Experiment gives HgSe (F-43m) a volume of 27.98 Å³/atom (diffraction). We ran Stillinger-Weber (force field) on rhombohedral mercury selenide (HgSe) (space group R3m, No. 160) and found that its cell volume per atom is 28.2 A^3/atom.
We ran r²SCAN on orthorhombic AlWS<sub>4</sub> (space group Cmmm, No. 65) and found that its DOS within ~0.4 eV of E<sub>F</sub> is 0.514 states/eV per atom and its highest Γ-point phonon frequency of the simulation cell is 464.6 cm^-1.
When tetragonal Al<sub>2</sub>Ga<sub>2</sub>InSb<sub>5</sub> (space group I-4m2, No. 119) is calculated with PBEsol0, the Debye temperature (elastic) is 268.9 K.
When monoclinic InSbS (space group P2<sub>1</sub>/m, No. 11) is calculated with PET-OMat-S (machine-learned potential) (remark: without LO-TO splitting), the highest phonon wavenumber at q = 0 (without LO–TO splitting) is 260 cm^-1.